Calculations on the Sb_Os defect in OsCl4 (space group Cmmm) (1 in 6) with r2SCANh (remark: doubtful: the moment doesn't fit the electron count, so bands are partly filled on this k-mesh) yield a theoretical largest energy gap near the Fermi level of 0.701 eV, a theoretical E_gap (HOMO-LUMO) of 0.000 eV, a net spin magnetization integrated over the cell of 2 μB and a highest spin moment of any atom of 1.262 μB.
Calculations on the V_S⁰ defect (site 3 of 3) in Pb4SnS5 (space group C2/m) (30-atom cell) with hybrid DFT (HSE06) yield a theoretical largest energy gap near the Fermi level of 0.395 eV and a theoretical E_gap (HOMO-LUMO) of 0.395 eV. As measured, undoped Pb0.8Sn0.2S (alloy, Pnma) has a band gap of 1.22 eV (295 K, diffuse reflectance).